## Ti2Ni3 in No. 12
LDA results
density of states within about 0.2 eV of the Fermi level: 0.977 states/eV per atom

## CGe2Si5 in I-42m, +0.75% shear strain between [110] and [001]
PET-OMat-S+D3(BJ) (machine-learned potential) results
remark: without LO-TO splitting
highest zone-center phonon: 674 cm⁻¹

## Rh2CuGe in No. 225
mBEEF results
density of states within about 0.2 eV of the Fermi level: 0.356 states/eV per atom
mean Fermi velocity: 5.710 10⁵ m/s

## SrCdAgSn2 in No. 119
PET-OMat-S (machine-learned potential) results
elastic constant C44: 8.54 GPa
Poisson's ratio (Hill average): 0.363
longitudinal speed of sound in a polycrystal: 3.035 km/s
transverse speed of sound in a polycrystal: 1.407 km/s
elastic Debye temperature: 156.2 K

## Ga3B4P7 in No. 119
PBEsol results
remark: without LO-TO splitting
highest zone-center phonon: 712 cm⁻¹

## Rb2GaScO4 in No. 10
r2SCAN results
electron effective mass: 0.37 electron masses

## ZrTaSi in No. 139
TM results
density of states within about 0.2 eV of the Fermi level: 0.499 states/eV per atom
energy relative to the P4/nmm structure: -4.01 meV/atom

## CoMnO3 in No. 148
LDA results
remark: doubtful: it includes the strain energy of another functional's geometry
formation energy: -1.63 eV per atom

## Co2InGe2 in No. 164
r2SCAN results
resistivity times mean free path, ρλ (along c): 42.28 10⁻¹⁶ Ω m²

## BaSrMn2Sn2Sb2 in Amm2
r2SCAN results
formation energy: -0.53 eV per atom

## PtAg3 in P4/mmm
SCAN+rVV10 results
density of states within about 0.2 eV of the Fermi level: 0.354 states/eV per atom
mean Fermi velocity: 8.986 10⁵ m/s

## Hf2TaVS4Se4 in C2/m
rMGGAC results
density of states within about 0.4 eV of the Fermi level: 0.167 states/eV per atom
spin polarisation near the Fermi level: 68.21 %
largest spin moment on one atom: 1.834 μB

## NaAgPbCdCl6 in No. 146
PBEsol results
elastic Debye temperature: 159.7 K

## AlB2-type zirconium diboride in No. 191
SOGGA results
volume: 10.0 Å³ per atom
experimental value: volume 10.18 Å³/atom (diffraction)

## RuIr7 in No. 225
vdW-DF2 results
remark: doubtful
density of states within about 0.2 eV of the Fermi level: 0.982 states/eV per atom

## ordered Mg0.5Cd0.5S0.5Se0.5 in No. 156, at 2 GPa
PBEsol results
remark: without LO-TO splitting
highest zone-center phonon: 334 cm⁻¹

## Be5Ti in No. 191
PET-OMAD-S (machine-learned potential) results
remark: without LO-TO splitting
highest zone-center phonon: 763 cm⁻¹

## NaLaSe2 in No. 166
HSE06 results
formation energy: -1.96 eV per atom

## BaCrF6 in No. 166
CHGNet 0.3.0 (machine-learned potential) results
lowest optical phonon at the zone centre (negative if imaginary): 18.80 cm⁻¹

## Ti3Ta3Si4 in No. 38
r2SCAN results
density of states within about 0.2 eV of the Fermi level: 0.307 states/eV per atom

## Mg4Cd3O7 in No. 139
HSE06 results
theoretical smallest direct gap: 2.385 eV

## SrLa2O4 in No. 12
r2SCAN results
theoretical band gap: 2.68 eV

## Hf3SnO8 in No. 12
r2SCAN results
lowest optical phonon at the zone centre (negative if imaginary): 82.64 cm⁻¹

## B2PAs in P-4m2, -1.5% biaxial strain in the (100) plane
PET-OMat-S (machine-learned potential) results
remark: without LO-TO splitting
highest zone-center phonon: 765 cm⁻¹